First-principles data

GeSiTe3 (space group P-31m) / r2SCAN / volume: 30.3 Å³/atom
Ba₃Ir₂Zn₇ (space group I4/mmm) / r²SCAN+rVV10 / volume: 25.9 Å³/atom
HfWRe (space group Cmcm), nonmagnetic calculation / r2SCAN / volume: 16.9 Å³/atom
SrTe₃O₈ (space group P4₂/m) / HSE06+D3 / volume: 12.8 Å³/atom; vs measured: volume = 13.15 Å³/atom (295 K, diffraction)
ErRhP (space group I4₁md) / r2SCAN / volume: 18.0 Å³/atom
Ca₃Ga₂O₆ (space group Pc) / HSE06 / volume: 14.8 Å³/atom
Bi2SiO5 (space group Cmc21) / r²SCAN+rVV10 / volume: 13.7 Å³/atom
KIrS2 (space group R-3m) / r2SCAN / volume: 20.0 Å³/atom
Sc₄Bi₃Te (space group Cmmm) / r²SCAN+rVV10 / volume: 26.4 Å³/atom
BiZr₁₅O₃₂ (space group P1) / PBE0 / volume: 11.8 Å³/atom
neodymium(III) tungstate (space group C2/c) / r2SCAN / volume: 14.6 Å³/atom; vs measured: volume = 14.36 Å³/atom (293 K, diffraction)
Cu₂SnSeS₂ (space group Cc) / r²SCAN+rVV10 / volume: 20.7 Å³/atom
Al₂SnSe (space group I-42d) / r2SCAN / volume: 26.9 Å³/atom
Sr₃Ga₄O₉ (space group P-1) / HSE06+D3 / volume: 14.8 Å³/atom
Au₃GaAl₂ (space group P2₁/m) / r2SCAN / volume: 17.2 Å³/atom
BiZr₄Te₃ (space group P-6m2) / r2SCAN / volume: 24.6 Å³/atom
ZrMnFe (space group Cmcm) / r2SCAN / volume: 15.3 Å³/atom
Ca2Ag2Hg (space group C2/m) / r²SCAN+rVV10 / volume: 23.9 Å³/atom
KCuZrSe₃ (space group Cmcm) / r2SCAN / volume: 24.3 Å³/atom
Eu₂VO₄ (space group I4/mmm) / r2SCAN / volume: 12.8 Å³/atom; vs measured: volume = 13.22 Å³/atom (diffraction)
FeCo5Ga4 (space group R-3m) / r2SCAN / volume: 11.6 Å³/atom
Ag₂SnTe₂S (space group Cmc2₁) / r²SCAN+rVV10 / volume: 29.6 Å³/atom
tetragonal double perovskite Sr2CdWO6 (space group I4/m) / r2SCAN / volume: 13.6 Å³/atom
V₃Ga₂N (space group P4₁32) / r2SCAN / volume: 11.8 Å³/atom
CsNi₂As₂ (space group C2/m) / r2SCAN / volume: 23.2 Å³/atom
Bi₄GeTe₇ (space group P-3m1) / r²SCAN+rVV10 / volume: 33.6 Å³/atom
Sr₂Ga₂O₅ (space group Pbca) / HSE06 / volume: 14.4 Å³/atom
Hf₃NiN (space group Cmcm) / r2SCAN / volume: 15.5 Å³/atom
Ba2W2N5 (space group P21/c) / HSE06+D3 / volume: 19.5 Å³/atom
Ba7Mo4O19 (space group C2/m) / r2SCAN / volume: 14.8 Å³/atom
Sc₂PdIn (space group P4/mmm) / r2SCAN / volume: 20.2 Å³/atom
Na₃Ca₂TaO₆ (space group Fddd) / HSE06 / volume: 12.8 Å³/atom; vs measured: volume = 12.81 Å³/atom (298 K, diffraction)